First-principles data

K4PtGeF12 (space group P-3m1), neutral F interstitial, 36-atom cell / PBEsol / total spin magnetic moment of the cell 1 Bohr magnetons / largest on-site spin moment 0.431 Bohr magnetons
rhombohedral PdAu (space group R-3m), neutral Pd monovacancy, biaxial ε_∥ = +0.75% in (0001) ({111} in cubic indices), 32 atoms/cell, Pd-rich chemical potentials / PBEsol (remark: doubtful) / defect formation energy 1.41 eV
2H-TaS2 (space group P63/mmc) / LDA / electronic density of states near the Fermi level (within about 0.2 eV) 0.751 states/eV per atom
orthorhombic FeSb2 (001) surface (space group Pnnm), d_slab = 7.8 Å / WC (remark: doubtful) / calculated bandgap energy 0.00 eV [measured: bulk FeSb2 (Pnnm): band gap 0.03 eV (single crystal, thermally activated resistivity)]